DFT results

| Formula | Symmetry | System | observed | Theory | Result |
|---|---|---|---|---|---|
| LaTa₃O₉ | Pnma, No. 62 | - | - | r2SCAN meta-GGA | rms displacement at 298 K (O, a) 0.079 Å; rms displacement at 298 K (O, b) 0.086 Å; rms displacement at 298 K (O, c) 0.077 Å |
| YBO3 | Cmcm | electrons | - | r²SCAN + SOC | highest power factor over relaxation time (300 K) 11 ×10¹⁰ W/(m K² s); highest power factor over relaxation time (600 K) 26 ×10¹⁰ W/(m K² s); highest power factor over relaxation time (900 K) 38 ×10¹⁰ W/(m K² s) |
| CaZn2F6 | C2/m | holes | - | HSE06 + SOC | Seebeck coefficient at 300 K (doping 1e+18 per cm³) 742 μV/K; Seebeck coefficient at 300 K (doping 1e+19 per cm³) 544 μV/K; Seebeck coefficient at 300 K (doping 1e+20 per cm³) 347 μV/K; Seebeck coefficient at 300 K (doping 1e+21 per cm³) 157 μV/K |
| Y₂AgF₇ | R3̄m, No. 166 | - | - | r2SCAN meta-GGA | rms displacement at 298 K (Ag, c) 0.116 Å; rms displacement at 298 K (Ag, perpendicular to c) 0.128 Å; rms displacement at 298 K (Y, c) 0.090 Å; rms displacement at 298 K (Y, perpendicular to c) 0.076 Å; rms displacement at 298 K (F, c) 0.130 Å; rms displacement at 298 K (F, perpendicular to c) 0.124 Å |
| SbO(AsO₄) | P2₁2₁2₁, No. 19 | absolute temperature 600 K | - | r2SCAN meta-GGA | median speed (heat carriers along the worst direction) 2.2 km/s; median lifetime (heat carriers along the worst direction) 6.4 ps |
| theta-alumina | C2/m, No. 12 | - | - | r2SCAN meta-GGA | specific heat at 300 K 0.784 J/(g K) |
| YTiO₃ | Cc, No. 9 | - | YTiO3 (orthorhombic GdFeO3-type perovskite, Pnma): static permittivity = 13.7 (single crystal, along c, 25 K, far-infrared spectroscopic ellipsometry) | r²SCAN+U and HSE06 | static permittivity 20.8 |
| BaFe₂(P₂O₇)F₂ | Pmmn, No. 59 | absolute temperature 300 K | - | r²SCAN+U | frequency below which heat is carried in 100 nm grains (50%) 63 cm-1; frequency below which heat is carried in 100 nm grains (90%) 313 cm-1 |
| beta-germanium diselenide | - | - | - | r²SCAN+rVV10 | mean phonon frequency (Ge) 203 cm-1; mean phonon frequency (Se) 139 cm-1 |
| rubidium tetrafluoroaurate (RbAuF₄) | I4/mcm, No. 140 | - | - | r2SCAN meta-GGA | electron Frohlich coupling 11.8; mean longitudinal polar phonon 21 meV |
| K3BaCu7S6 | C2/m | holes | - | HSE06 + SOC | Seebeck coefficient at 300 K (doping 1e+18 per cm³) 542 μV/K; Seebeck coefficient at 300 K (doping 1e+19 per cm³) 347 μV/K; Seebeck coefficient at 300 K (doping 1e+20 per cm³) 174 μV/K; Seebeck coefficient at 300 K (doping 1e+21 per cm³) 45 μV/K |
| Y2AgAuO4 | P-6m2 | holes | - | r²SCAN + SOC | Seebeck coefficient at 600 K (doping 1e+18 per cm³) 768 μV/K; Seebeck coefficient at 600 K (doping 1e+19 per cm³) 570 μV/K; Seebeck coefficient at 600 K (doping 1e+20 per cm³) 371 μV/K; Seebeck coefficient at 600 K (doping 1e+21 per cm³) 168 μV/K |
| NiTi2O5 | C2/c | - | - | r²SCAN+U | rms displacement along one axis at 0 K (Ni) 0.039 Å; rms displacement along one axis at 0 K (Ti) 0.039 Å; rms displacement along one axis at 0 K (O) 0.053 Å |
| Ga2Se3 | I41md | at 600 K | - | r²SCAN+rVV10 | frequency below which heat is carried in 100 nm grains (50%) 33 cm-1; frequency below which heat is carried in 100 nm grains (90%) 143 cm-1 |
| BaLa₂S₄ | Pnma, No. 62 | - | - | r²SCAN+rVV10 | highest phonon frequency 311 cm-1; highest longitudinal phonon frequency at gamma 311 cm-1; mean phonon frequency 161 cm-1; Debye temperature of the mean phonon frequency 309 K; widest phonon gap 9 cm-1; zero point energy 29.9 meV/atom |
| Cu₂HgGeTe₂S₂ | Fmm2, No. 42 | - | - | r2SCAN meta-GGA | nearest neighbours (Ge–S) 2.29 Å; nearest neighbours (Cu–S) 2.33 Å; nearest neighbours (Cu–Te) 2.57 Å; nearest neighbours (Hg–S) 2.71 Å |